GaAl7N8 (space group Pm)
functional: DFT (PBE)
remark: without LO-TO splitting
maximum zone-center phonon frequency (no LO-TO splitting): 800 1/cm

Pb₂ScVO₆ (space group #38)
functional: SevenNet-l3i5+D3(BJ) (machine-learned potential)
remark: without LO-TO splitting
maximum zone-center phonon frequency (no LO-TO splitting): 778 1/cm

wurtzite SiC, at a pressure of 10 GPa
functional: DFT (PBE)
remark: without LO-TO splitting
maximum zone-center phonon frequency (no LO-TO splitting): 857 1/cm
measured: SiC (3-layer polytype, F-43m) at ambient pressure: highest zone-centre phonon = 795 cm⁻¹ (Raman)

wurtzite CuCl (space group P63mc), +1.6% uniaxial strain along [1-100]
functional: DFT (PBE)
remark: without LO-TO splitting
maximum zone-center phonon frequency (no LO-TO splitting): 243 1/cm
measured: unstrained CuCl (F-43m): highest zone-centre phonon = 173 cm⁻¹ (single crystal, 80 K, Raman)

1T-HfSe₂ (space group #164), applied [112̄0]–[0001] shear of +2.25%
functional: DFT (LDA)
remark: without LO-TO splitting
maximum zone-center phonon frequency (no LO-TO splitting): 221 1/cm

WSeTe, 2D slab
functional: DFT (PBE)
remark: without LO-TO splitting
maximum zone-center phonon frequency (no LO-TO splitting): 273 1/cm

wurtzite ZnS (space group P63mc), +0.8% uniaxial strain along [11-20]
functional: PET-OMAD-S (machine-learned potential)
remark: without LO-TO splitting
maximum zone-center phonon frequency (no LO-TO splitting): 336 1/cm
measured: unstrained ZnS (F-43m): highest zone-centre phonon = 278 cm⁻¹ (at 16 K, by Raman scattering)

SnGeSi4N8 (space group Pm)
functional: GFN1-xTB (tight binding)
remark: without LO-TO splitting
maximum zone-center phonon frequency (no LO-TO splitting): 908 1/cm

cubic diamond (C)
functional: DFT (r2SCAN)
remark: without LO-TO splitting
maximum zone-center phonon frequency (no LO-TO splitting): 1323 1/cm
measured: highest zone-centre phonon = 1332 cm⁻¹ (diamond, single crystal, Raman)

CdSnPSb (space group #160)
functional: PBE+D3(BJ)
remark: without LO-TO splitting
maximum zone-center phonon frequency (no LO-TO splitting): 303 1/cm

HfZrTi₂O₈ (space group #35)
functional: DFT (r2SCAN)
remark: without LO-TO splitting
maximum zone-center phonon frequency (no LO-TO splitting): 803 1/cm

KSbSe2 (space group P2/c), -1.5% biaxial strain in the (100) plane
functional: PET-MAD-S 1.6 (machine-learned potential)
remark: without LO-TO splitting
maximum zone-center phonon frequency (no LO-TO splitting): 219 1/cm

SnHfS₂Se₂ (space group #10)
functional: r2SCAN+rVV10
remark: without LO-TO splitting
maximum zone-center phonon frequency (no LO-TO splitting): 313 1/cm

Na₂HgO₂ (space group #139), applied [100]–[001] shear of +2.4%
functional: PET-OMat-S (machine-learned potential)
remark: without LO-TO splitting
maximum zone-center phonon frequency (no LO-TO splitting): 611 1/cm

PbHfO2S (space group P4/mmm), at 12 GPa
functional: PET-OMat-S (machine-learned potential)
remark: without LO-TO splitting
maximum zone-center phonon frequency (no LO-TO splitting): 573 1/cm

ZrHf₂O₆ (space group #21)
functional: MACE-MPA-0 (machine-learned potential)
remark: without LO-TO splitting
maximum zone-center phonon frequency (no LO-TO splitting): 887 1/cm